4H-CSi, (0001) in-plane biaxial strain of -2.4% | GW (G₀W₀@PBE) | calculated E_g: 2.9 eV; vs measured: unstrained CSi (4H, P63mc): band gap = 3.2 eV (scanning tunnelling spectroscopy)
Fe₄Sb₂Zr₃ (space group P6̄2m) | MACE-MPA-0 (machine-learned potential) | ΔE_f: -0.3 eV per atom
W3Mo5N8 (space group P3m1), +3% biaxial strain in the (0001) plane | PBE | (0001) out-of-plane strain: -1.863 %
GdNaO₂ (space group I4₁/amd), (001) in-plane biaxial strain of +2% | PBE | lattice constant a: 4.771 Å | c lattice constant: 10.37 Å | ρ_calc: 5.971 g cm⁻³ | average nearest-neighbor distance: 2.337 Å | shortest O nearest-neighbour distance: 2.315 Å | distance from O to its farthest first-shell neighbor: 2.402 Å; vs measured: unstrained GdNaO2 (α-LiFeO2 type, I41/amd): a = 4.66, c = 10.53 Å
rutile O₂V, ferromagnetic order | PBE+U | D(E) averaged from about 0.4 eV below to about 0.4 eV above E_F: 0.552 states/eV per atom | spin polarization ratio near the Fermi energy: 99.99 % | largest atomic spin magnetic moment: 1.196 μB
TiPdSi2 (space group Pmc21) | r2SCAN | D(E) averaged from about 0.4 eV below to about 0.4 eV above E_F: 0.494 states/eV per atom
Pt₂S₆W, 2D slab | PBEsol | D(E) averaged from about 0.2 eV below to about 0.2 eV above E_F: 0.618 states/eV per atom
Al₄N₅Y (space group R3̄m) | PET-MAD-S 1.6 (machine-learned potential) | bulk modulus: 222 GPa
TlCl (space group Fm-3m), +2.25% uniaxial strain along [001] | PBEsol | average electronic part of the relative permittivity: 4.150; vs measured: unstrained TlCl (CsCl type, Pm-3m): electronic permittivity = 5.1 (infrared reflectivity oscillator fit)
MoSeTe, 2D slab, -1.2% in-plane uniaxial strain perpendicular to the shortest lattice vector | HSE06@PBE | conduction band minimum below the vacuum level: 3.5 eV
ordered SnMoS₃.₅Se₀.₅ (space group Pm) | PBE+D3(BJ) | ΔE_f: -0.4 eV per atom
AuMnSi (space group F4̄3m) | PBE | volume: 18 Å^3/atom